Task: estimate the r2SCAN meta-GGA result for Mn2CoP2 (P42/nmc).
Answer: formation energy -0.57 eV/atom

Q: What does r2SCAN meta-GGA give for Ra2OSe (Pmmn)?
A: The volume is 32.5 Å³/atom.

Task: estimate the r2SCAN meta-GGA result for TbZrNiSb4 (Pmm2) (remark: 4f moments left out).
Answer: net magnetic moment 0.00 μB/atom

Q: What does HSEsol give for ordered MgTe0.75S0.25 (I-42m)?
A: The net magnetic moment is 0.00 μB/atom.

Task: estimate the r²SCAN+U+rVV10 result for the zinc iron indium oxide ZnFeInO4 (R3m).
Answer: density 6.05 g/cm³ and energy above competing phases 13 meV/atom

Q: What does r2SCAN meta-GGA give for the strontium osmium oxide Sr2OsO5 (C2/c)?
A: The largest atomic moment is 0.77 μB, the magnetisation is 0.00 T and the lead of parallel spins over the best other order is -27 meV per magnetic atom.

Q: What does HSE06 hybrid DFT give for the potassium bismuth iron oxide KBi2FeO6 (R3)?
A: The formation energy is -1.19 eV/atom.

Q: What does r2SCAN meta-GGA give for the potassium chromium oxide KCr3O8 (P-3m1)?
A: The volume is 15.0 Å³/atom.
In the lab, KCr3O8 (C2/m) shows a volume of 14.85 Å³/atom (diffraction).

Q: What does PBE+U linear response give for the lithium iron molybdenum oxide Li2Fe2MoO5 (P-1) (transition: Curie)?
A: The Curie-Weiss temperature by linear response is -169 K.

Q: What does r2SCAN meta-GGA give for TaMoC (Pca21)?
A: The density is 12.26 g/cm³, the cohesive energy is 7.50 eV/atom and the states at Fermi level is 0.43 per eV per atom.

Task: estimate the the RPA on formation and cohesion (on PBEsol's orbitals) result for L10 PtCd.
Answer: formation energy by the RPA -0.39 eV per atom

Q: What does r²SCANh give for Ba3Hf2GeO9 (P63/mmc)?
A: The net magnetic moment is 0.00 μB/atom.

Task: estimate the r²SCAN+U result for MnSbO4 (P21/c).
Answer: density 5.91 g/cm³

Task: estimate the r²SCAN+rVV10 result for the barium iron copper arsenide BaFeCu5As2 (Pmm2).
Answer: net magnetic moment 0.00 μB/atom

Task: estimate the GGA-PBE result for YTiGe (I4/mmm).
Answer: formation energy -0.69 eV/atom

Q: What does r2SCAN meta-GGA give for the potassium manganese copper arsenide KMn2CuAs2 (I41md)?
A: The density is 4.93 g/cm³, the energy above competing phases is 60 meV/atom and the cohesive energy is 3.28 eV/atom.

Task: estimate the r2SCAN meta-GGA result for Na2LaAuO3 (P4/mmm).
Answer: formation energy -2.04 eV/atom

Task: estimate the r²SCAN+U result for MgZr5V4F30 (R-3).
Answer: density 3.19 g/cm³ and energy above competing phases 2 meV/atom

Task: estimate the r²SCAN+U result for K3V7O16 (Cm).
Answer: calculated least direct gap 0.54 eV

Task: estimate the r2SCAN meta-GGA result for the lithium cobalt carbide LiCo3C (Pm-3m).
Answer: density 6.11 g/cm³, cohesive energy 4.53 eV/atom and states at Fermi level 0.319 per eV per atom

Q: What does r²SCAN+U+rVV10 give for the lithium nickel oxide LiNiO2 (P21/c)?
A: The density is 4.89 g/cm³ and the energy above competing phases is 7 meV/atom.
In the lab, LiNiO2 (R-3m) shows a density of 4.78 g/cm³.

Task: estimate the r2SCAN meta-GGA result for Li2PbGeI6 (P-1).
Answer: net magnetic moment 0.00 μB/atom

Task: estimate the r²SCAN+rVV10 result for the cesium nickel oxide Cs2NiO3 (C2/m).
Answer: net magnetic moment 0.00 μB/atom

Q: What does GGA-PBE give for the lithium chromium arsenide LiCr2As3 (P63/mcm)?
A: The formation energy is -0.24 eV/atom.

Task: estimate the r2SCAN meta-GGA result for intermetallic VCoGa8 (P4/mmm).
Answer: formation energy 0.05 eV/atom

Q: What does r²SCAN+D4 give for P4O7 (P-1)?
A: The calculated least direct gap is 4.36 eV.

Q: What does r2SCAN meta-GGA give for Na2YO(PO4) (P4/nmm)?
A: The volume is 12.9 Å³/atom.

Q: What does GGA-PBE give for the lanthanum tungsten nitride La3W2N7 (Fmm2)?
A: The net magnetic moment is 0.00 μB/atom.

Task: estimate the r²SCAN+U+rVV10 result for the potassium manganese chloride K2MnCl3 (C2/m).
Answer: largest atomic moment 4.41 μB, magnetisation 0.00 T and lead of parallel spins over the best other order -68 meV per magnetic atom

Task: estimate the r2SCAN meta-GGA result for Fe2NiIrPt (Cm).
Answer: density 14.05 g/cm³, cohesive energy 5.50 eV/atom and states at Fermi level 0.599 per eV per atom

Task: estimate the HSE06 hybrid DFT result for CoFe2CrO6 (R3).
Answer: calculated least direct gap 2.77 eV and density 5.54 g/cm³

Q: What does r²SCAN+rVV10 give for intermetallic Cs3Sn3Bi (R3m)?
A: The volume is 48.5 Å³/atom.